Simulation summary

formula & symmetry & case & theory & remark & result & experimental value \\
\hline
tetragonal CsRbNa$_{2}$S$_{2}$ & P4mm & - & PET-MAD-S 1.6 (machine-learned potential) & - & shear modulus (Hill average) 12.28 GPa; Young's modulus (Hill average) 31.32 GPa; elastic constant C11 46.02 GPa; elastic constant C12 6.55 GPa; elastic constant C13 18.11 GPa; elastic constant C33 31.85 GPa & - \\
Cu2CdSiSSe3 & Cm & - & PBEsol & - & volume 21.0 Å³/atom & - \\
orthorhombic Mo$_{3}$Ru$_{4}$Al & Cmmm & - & PBEsol & - & phonon-limited resistivity at 300 K 22.0 μΩ cm & - \\
tetragonal ordered Si$_{0.1}$Ge$_{0.9}$ & I-4m2 & +1.6% strain along the [110] axis, no transverse cell relaxation & Tersoff (force field) & - & lowest optical phonon at the zone centre (negative if imaginary) 80.05 cm⁻¹ & - \\
trigonal In$_{2}$ZrF$_{6}$ & P-3m1 & (0001) plane strained biaxially by -1.2% & LDA & - & volume 16.0 Å³/atom & - \\
orthorhombic ordered Hf$_{0.5}$Zr$_{0.5}$O$_{2}$ & Cmmm & +1.5% biaxial (100) strain at constant perpendicular cell length & PBE0 & - & computed band gap 5.94 eV & - \\
trigonal LaCuS$_{2}$ & P3m1 & applied [0001]–[1-100] shear of +0.75% & PBEsol & - & computed band gap 1.46 eV & - \\
alpha-CO & P2$_{1}$3 & pressurized to 1 GPa & rVV10 & without LO-TO splitting & top optical phonon 2108 cm-1 & CO (P213) at ambient pressure: highest zone-centre phonon = 2139 cm⁻¹ (Raman scattering) \\
FeB2 & Pmmn & - & PET-OMat-S (machine-learned potential) & without LO-TO splitting & top optical phonon 887 cm-1 & - \\
orthorhombic BaLa & Cmmm & - & WC & - & energy of formation 0.16 eV/atom & - \\
trigonal Sc$_{2}$AlN$_{3}$ & P-3m1 & (0001) plane strained biaxially by -1.5% & GW (G₀W₀@HSE06) & - & computed smallest direct gap 3.202 eV & - \\
tetragonal NiAuSn & I4/mmm & - & r2SCAN+rVV10 & - & computed band gap 0.00 eV & - \\
Ag2TlBiCl6 & R3 & +3% biaxial strain in the (0001) plane, other dimensions held & vdW-DF3-opt1 & - & computed smallest direct gap 2.563 eV & - \\
LuIn3GaN5 & R3m & - & AM05 & - & hole mass (harmonic mean over directions) 0.490 m_e & - \\
Ca4La4IrRu & I4/mmm & - & r2SCAN & without LO-TO splitting & top optical phonon 209 cm-1 & - \\
GeSi5 & I-4m2 & -2.4% uniaxial strain along [001], other dimensions held & GLLB-SC & - & computed smallest direct gap 0.630 eV & - \\
orthorhombic InAl$_{3}$P$_{3}$As & Pmm2 & - & HSE06 & - & computed band gap 2.13 eV & - \\
rhombohedral Hf$_{2}$AlC & R-3m & - & r2SCAN & - & resistivity times mean free path, ρλ (along c) 65.92 10⁻¹⁶ Ω m² & - \\
tetragonal YAg$_{3}$P & P4mm & - & PBEsol & without LO-TO splitting & top optical phonon 307 cm-1 & - \\
monoclinic Sr$_{2}$Ag$_{2}$S$_{2}$Se & C2/m & - & PBEsol & - & bulk modulus 52 GPa & - \\
orthorhombic CdAu$_{5}$Ag$_{2}$ & Immm & - & r2SCAN & - & mean distance from Cd to its 12 nearest neighbours 2.925 Å & - \\
rhombohedral MgBeZn$_{2}$Se$_{4}$ & R3m & keeping the MgBeZn$_{2}$S$_{4}$ lattice & PBEsol & without LO-TO splitting & top optical phonon 596 cm-1 & - \\
rhombohedral NiRhF$_{6}$ & R-3 & (0001) plane strained biaxially by +2.4% & r2SCAN & - & largest spin moment on one atom 1.803 μB; energy relative to the unstrained cell 2.108 meV/atom; mean in-plane stress, positive in tension 1.151 GPa & - \\
orthorhombic Sr$_{3}$SSe$_{2}$ & Immm & - & r2SCAN-L & - & volume 29.5 Å³/atom & - \\
monoclinic NO$_{2}$ & P2$_{1}$/c & pressurized to 6 GPa & r2SCAN+D3(BJ) & doubtful & lattice constant b 4.243 Å; mean distance to the nearest neighbour 1.182 Å; shortest distance from N to its first shell of neighbours 1.181 Å; longest distance from N to its first shell of neighbours 1.183 Å; change in volume -20.78 % & NO2 (P21/c): a = 5.917, b = 4.758 Å (diffraction, on the paper's own axes) \\
Y2CuAg & Amm2 & - & SOGGA & - & computed band gap 0.00 eV & - \\
orthorhombic KCa$_{2}$TaO$_{5}$ & Immm & - & PBEsol & - & lowest optical phonon at the zone centre (negative if imaginary) 90.98 cm⁻¹; mean electronic relative permittivity 4.017; long-wavelength refractive index (mean over directions) 2.004 & - \\
tetragonal K$_{2}$SeCl$_{4}$ & I4/mmm & - & PBEsol & doubtful & mean electron mass 0.77 m_e & - \\
hexagonal ordered W$_{0.75}$Mo$_{0.25}$Se$_{2}$ & P-6m2 & +2.4% biaxial (0001) strain at constant perpendicular cell length & PBE0 & - & computed band gap 1.74 eV & - \\
tetragonal FeGe$_{2}$ & I4/mcm & [001] axis strained uniaxially by -2.4% & HSE06 & doubtful & volume 14.8 Å³/atom & - \\
LaV2Si2C & P4/mmm & - & PBEsol & - & resistivity times mean free path, ρλ (in the basal plane) 14.23 10⁻¹⁶ Ω m²; resistivity times mean free path, ρλ (along c) 34.61 10⁻¹⁶ Ω m²; Poisson's ratio (Hill average) 0.210; longitudinal speed of sound in a polycrystal 7.435 km/s; transverse speed of sound in a polycrystal 4.504 km/s; elastic Debye temperature 600.3 K & - \\
RbLiSO4 & F-43m & - & HSE06 & - & volume 16.3 Å³/atom & RbLiSO4 (P21/c): volume = 15.01 Å³/atom (diffraction) \\